Calculated properties

Formula & Symmetry & Theory & Shear modulus of elasticity [GPa] & Modulus of elasticity in tension [GPa] & Poisson ratio & D_calc [g cm⁻³] & Bulk modulus (K) [GPa] & Universal anisotropy & measured \\
\hline
triclinic F3FeO & P-1, triclinic & r2SCAN+U+rVV10 & 18.3 & 45.3 & 0.24 & 2.85 & 9.9 & 20 & - \\
trigonal BaO6RhTa & P312, trigonal & r2SCAN & 34.1 & 91.3 & 0.34 & 6.20 & 88.4 & 1.5 & - \\
tetragonal Al2Ca4N & I4_1/amd, tetragonal & r2SCAN & 38.1 & 90.9 & 0.19 & 2.27 & 49.0 & 0.19 & - \\
orthorhombic CoLa2Ni2 & Immm, orthorhombic & r2SCAN & 13.3 & 37.6 & 0.41 & 7.64 & 67.6 & 6.9 & - \\
monoclinic cobalt dioxide & C2/m, monoclinic & r2SCAN+U+rVV10 & 44.6 & 113 & 0.26 & 5.10 & 46.1 & 11 & - \\
tetragonal AuPtSc2 & P4/mmm, tetragonal & r2SCAN & 42.5 & 115 & 0.35 & 10.8 & 132 & 0.22 & - \\
orthorhombic B2LuRu & Pnma, orthorhombic & r2SCAN & 125 & 312 & 0.25 & 10.4 & 205 & 0.20 & - \\
VWIrPt & Pmmm & r2SCAN & 177 & 447 & 0.26 & 17.9 & 314 & 0.78 & - \\
rhombohedral CuMgPdSr & R3m, rhombohedral & r2SCAN & 23.3 & 59.7 & 0.28 & 5.04 & 44.3 & 0.40 & - \\
tetragonal MgRuSc4 & P4/mmm, tetragonal & r2SCAN & 38.9 & 97.9 & 0.26 & 3.89 & 65.4 & 0.73 & - \\
CaLaRh2Ga4 & Amm2 & r2SCAN & 27.5 & 73.5 & 0.34 & 7.05 & 68.6 & 2.4 & - \\
RbF & Pm-3m & r2SCAN & 17.7 & 45.9 & 0.29 & 4.51 & 37.3 & 3.1 & RbF (Fm-3m): Poisson's ratio = 0.276 (298.15 K), bulk modulus = 30.1 GPa (4.2 K); RbF (NaCl structure, Fm-3m): Young's modulus = 33.35 GPa (polycrystal, 298 K, Voigt-Reuss-Hill average of single-crystal constants, from single-crystal elastic constants), density = 3.8665 g/cm³; RbF (rocksalt, Fm-3m): shear modulus = 13 GPa \\
orthorhombic B2Fe3Ni & Fmm2, orthorhombic & r2SCAN & 143 & 359 & 0.26 & 7.62 & 248 & 0.07 & - \\
Hf2TiZn6 & P6/mmm & r2SCAN & 76.9 & 189 & 0.23 & 9.17 & 117 & 0.19 & - \\
YRu4As12 & Im-3 & r2SCAN & 76.2 & 193 & 0.27 & 7.48 & 137 & 0.05 & - \\
monoclinic ClF5K2Te & P2_1/c, monoclinic & r2SCAN & 9.3 & 24.0 & 0.29 & 3.16 & 19.1 & 1.0 & - \\